Calculated properties

Sc4RhAg3 (P4/mmm, No. 123) by HSE (remark: doubtful: this method may have relaxed the cell to another structure than the given one) => near-Fermi-level density of states (DOS, window half-width ≈ 0.2 eV) 0.540 states/eV per atom
chalcopyrite silver indium diselenide (I-42d, No. 122) by r²SCAN => median ħω of optical transitions 4.173 eV
Ruddlesden-Popper distrontium titanate (I4/mmm, No. 139) by SevenNet-0 (machine-learned potential) => Voigt–Reuss–Hill shear modulus 68.80 GPa, polycrystalline Young's modulus (Hill) 173.9 GPa, Hill-averaged Poisson ratio 0.264, vL (polycrystal) 6.631 km/s, shear sound speed (polycrystalline) 3.754 km/s, Debye characteristic temperature from elastic data 516.3 K
Sc4AuCu2Ga (R-3m, No. 166) by MACE-MPA-0 (machine-learned potential) => frequency of the lowest Γ-point optical mode (negative values denote imaginary frequencies) 51.23 cm⁻¹
LaPtNiIn2 (P4/nmm, No. 129) by r²SCAN (remark: doubtful) => near-Fermi-level density of states (DOS, window half-width ≈ 0.2 eV) 0.716 states/eV per atom
TiAg2Al5 (I4/mmm) by HSE => near-Fermi-level density of states (DOS, window half-width ≈ 0.2 eV) 0.193 states/eV per atom, Voigt–Reuss–Hill shear modulus 52.78 GPa, polycrystalline Young's modulus (Hill) 134.4 GPa, stiffness matrix element C11 179.1 GPa, stiffness matrix element C12 70.55 GPa, stiffness matrix element C13 78.47 GPa
Pb3SSe2 (C2/m, No. 12), Immm order by HSE12s => calculated band gap 0.74 eV
HfN (hafnium mononitride) (P63/mmc, No. 194), started as P63/mmc by revTPSS => volume per atom 11.5 A^3/atom [expt.: HfN (Fm-3m): volume 11.53 Å³/atom (diffraction)]
Mo2Re2S5TeSe2 (Pm) by LDA => near-Fermi-level density of states (DOS, window half-width ≈ 0.4 eV) 0.447 states/eV per atom
HfSb (P213, No. 198) by GGA-PBEsol => volume per atom 21.5 A^3/atom
BiTaO4 (bismuth orthotantalate) (Cmc21, No. 36) by HSE => calculated band gap 4.08 eV [expt.: BiTaO4 (phase not stated): band gap 2.7 eV]
InAl3P3As (P3m1, No. 156) by r²SCAN => volume per atom 22.3 A^3/atom
PdTe (palladium monotelluride) (Fm-3m, No. 225) by WC => near-Fermi-level density of states (DOS, window half-width ≈ 0.2 eV) 0.610 states/eV per atom, avg. Fermi velocity vF 9.503 10⁵ m/s
Ti2Co8Zn3InGa2 (I4/mmm, No. 139), on the lattice of Ti2Rh8Zn3InGa2 by GGA-PBEsol => reflectance at 589 nm 55.16 %, n(589 nm) 3.046, k (589 nm) 3.286, n(193 nm) 1.487, k (193 nm) 2.339
CuAsS (Pbcn, No. 60) by HSE => calculated band gap 0.94 eV
CV2 (P-3m1, No. 164), +2% biaxial strain in the (11-20) plane, other dimensions held by HSE => avg. Fermi velocity vF 2.671 10⁵ m/s, energy relative to the unstrained structure 15.20 meV per atom, mean biaxial stress (tension positive) 10.90 GPa
IrSn (R-3m, No. 166) by RPA@r²SCAN => formation enthalpy 0.02 eV/atom
Li3AgI4 (Amm2) by r²SCAN => volume per atom 33.6 A^3/atom
BaCu2Sn2 (P4/nmm, No. 129) by r²SCAN => formation enthalpy -0.35 eV/atom
SnSi2O6 (C2, No. 5), on the lattice of Si2GeO6 by GGA-PBEsol (remark: without LO-TO splitting) => maximum zone-center phonon frequency (no LO-TO splitting) 1050 cm⁻¹
Zr2AgNi3In2 (P-4m2, No. 115), +3% uniaxial strain along [001] by PET-OMat-S (machine-learned potential) => energy relative to the unstrained structure 2.422 meV per atom, uniaxial stress (+ tensile, − compressive) 1.525 GPa
CaBi2GeO6 (R3, No. 146) by GGA-PBEsol (remark: doubtful) => average electron effective mass 0.92 mₑ
Hf4SnS6Se4 (P3m1), at 0.5 GPa by r²SCANh => calculated band gap 1.35 eV
HfZrCN (P4mm, No. 99) by r²SCAN => near-Fermi-level density of states (DOS, window half-width ≈ 0.2 eV) 0.196 states/eV per atom